- In4Al2As3Sb3 (P3m1, #156): DFT (PBEsol) volume 29.5 Å³ per atom
- tungsten dinitride (Fd-3m, #227), +1.2% (001) biaxial strain: HSE06 hybrid DFT calculated smallest direct gap 1.286 eV
- CuPd2In (Fm-3m, #225), constrained to the HfPd2In lattice: r2SCAN meta-GGA mean distance to the nearest neighbour 2.834 Å, mean distance from the Cu site to its 8 nearest neighbours 2.834 Å
- Hf2O (P-3m1), on the lattice of Ti2O: DFT (PBEsol) resistivity times mean free path, ρλ (in the basal plane) 22.30 10⁻¹⁶ Ω m², resistivity times mean free path, ρλ (along c) 9.758 10⁻¹⁶ Ω m²
- Na4CaSb2 (R-3m, #166): DFT (PBEsol) (remark: without LO-TO splitting) highest zone-center phonon frequency 216 cm⁻¹
- Ca2HgCuP2 (P-6m2): r2SCAN+SOC volume 20.7 Å³ per atom
- HfTiCN (Pmma): DFT (PBEsol) calculated band gap 0.00 eV
- SnHf2SiO8 (C2/m, #12): PET-OMat-S (machine-learned potential) volume 11.4 Å³ per atom
- Se2Br (C2/m), on the lattice of Se2Cl: M06-SX calculated band gap 1.77 eV
- LiPtH (P4/mmm, #123): DFT-LDA density of states within about 0.2 eV of the Fermi level 0.144 states/eV per atom
- zinc cyanamide (R-3m, #166): HSE06 hybrid DFT calculated band gap 3.41 eV [lab value: ZnCN2 (I-42d): band gap 4.32 eV (indirect gap)]
- HfTi2 (P-62m): DFT (PBEsol) density of states within about 0.2 eV of the Fermi level 0.928 states/eV per atom
- La2Mn4AlGa3C2 (I4mm, #107): DFT (PBEsol) volume 14.5 Å³ per atom
- ScGeSe3 (R-3, #148): PET-OMAD-S+D3(BJ) (machine-learned potential) bulk modulus 41 GPa
- gold (R-3m, #166): vdW-DF3-opt2 (remark: doubtful) energy relative to the fcc structure -0.09 meV/atom
- Mg2CdZnO4 (P-4m2, #115), external pressure of 8 GPa: PET-OMat-S (machine-learned potential) mean lattice thermal conductivity at 300 K 17.82 W/(m K), lattice thermal conductivity across the c axis at 300 K 23.01 W/(m K), lattice thermal conductivity along the c axis at 300 K 7.442 W/(m K), mean lattice thermal conductivity at 300 K with a single isotope of each element 18.89 W/(m K)
- ScTi2TaO8 (I-4m2): r2SCAN meta-GGA hole mass (harmonic mean over directions) 6.098 m_e
- CaMg2Sb2 (P-3m1, #164): GW (G0W0 from PBE) calculated smallest direct gap 2.018 eV
- Hf3ZrN (Pm-3m, #221): DFT (PBEsol) resistivity at 300 K 24.5 μΩ cm
- Ga2AlNSb2 (I-4m2, #119): DFT-LDA lowest optical phonon at the zone centre (negative if imaginary) -236.5 cm⁻¹
- cubic perovskite strontium ferrate(IV), +1.5% (110) biaxial strain: r2SCAN meta-GGA volume 11.5 Å³ per atom
- Ti2SnAsTe2 (P-4m2, #115): r2SCAN meta-GGA density of states within about 0.2 eV of the Fermi level 0.426 states/eV per atom
- ordered Cd0.5Mg0.5O (P4/mmm, #123): M05-2X calculated band gap 5.65 eV
- Cu2ZnSnS2Te2 (Fmm2, #42): r2SCAN meta-GGA calculated band gap 0.00 eV